## Cu1 F6 Y1 in R-3, #148
LDA+U results
largest local magnetic moment (spin contribution): 1.133 μB

## Bi1 In1 Mn2 O6 in R3, #146
r2SCAN+rVV10 results
largest local magnetic moment (spin contribution): 4.010 μB

## Ag1 Pt4, slab model of the (101) surface, approx. thickness: 10 Å, orientation: {531} (parent cubic basis), substitution: Rh for outermost Pt
DFT (r2SCAN) results
remark: doubtful
largest local magnetic moment (spin contribution): 1.157 μB

## Br2 Cl2 Li1 Mn1 Na1 in Pm, #6
r2SCAN+SOC results
largest local magnetic moment (spin contribution): 4.531 μB
maximum on-site orbital magnetic moment (absolute value): 0.005 μB

## Gd1 O2 Rb1 in R-3m, #166, (11-20) facet, 7.0 Å slab
HISS results
largest local magnetic moment (spin contribution): 6.902 μB

## Ba2 Fe1 O6 Ru1 in Fm-3m, #225
DFT (PBEsol) results
remark: not the ground state
largest local magnetic moment (spin contribution): 3.494 μB

## Co1 Pt3 in Pm-3m, #221, (111) facet, 6.6 Å slab
DFT (r2SCAN) results
largest local magnetic moment (spin contribution): 2.301 μB

## Pd1 Rb2 S1 Se1 in Imm2, #44, neutral missing palladium atom (v_{Pd}), 35-atom simulation cell
DFT (r2SCAN) results
largest local magnetic moment (spin contribution): 0.325 μB

## CsAgRuBr6 in P312
hybrid DFT (HSE06) results
remark: doubtful: the cells may be in different spin or electronic states, so their differences needn't come from the stated change
largest local magnetic moment (spin contribution): 1.383 μB

## MnBi2S4 in P-1
DFT (PBEsol) results
remark: not the ground state; doubtful: it relaxed to a cell whose proportions differ from the given one's by over 8%
largest local magnetic moment (spin contribution): 4.226 μB

## double perovskite LiLa2RuO6
BEEF-vdW results
remark: not the ground state
largest local magnetic moment (spin contribution): 1.925 μB
experimental value: ordered moment 2.2 μB (powder, for Ru, neutron diffraction)

## Ga1 Mo1 O4 in I4_1md, #109
MS-PBEl results
largest local magnetic moment (spin contribution): 0.879 μB

## As1 I6 Mn1 Tl1 in P312, #149
DFT (PBEsol) results
largest local magnetic moment (spin contribution): 4.421 μB

## europium oxyfluoride in R-3m, #166, (0001) facet, 12.8 Å slab
hybrid DFT (HSE06) results
largest local magnetic moment (spin contribution): 5.917 μB

## Al2 In1 N4 Ti1 in Pm, #6
hybrid DFT (HSE06) results
largest local magnetic moment (spin contribution): 0.559 μB

## As2 Ba1 O8 V1 in C2/m, #12, (100) facet, 12.3 Å slab
HSE12s results
largest local magnetic moment (spin contribution): 0.191 μB